At the r2SCAN+D3 level, TlHgCl3 [Pnma] (remark: D3 may have made this false) shows a mean atomic volume of 28 Å^3/atom.

At the optB86b-vdW level, alpha-molybdic oxide shows a mean atomic volume of 13 Å^3/atom. In experiments on MoO3 (Pnma), the volume is 12.69 Å³/atom (diffraction).

According to SCAN, monoclinic germanium monophosphide has a mean atomic volume of 22 Å^3/atom. As measured, it has a volume of 20.75 Å³/atom (90 K, diffraction).

According to SCAN, B20 MnSi [P213] has a mean atomic volume of 12 Å^3/atom. In the lab, it shows a volume of 11.82 Å³/atom (diffraction).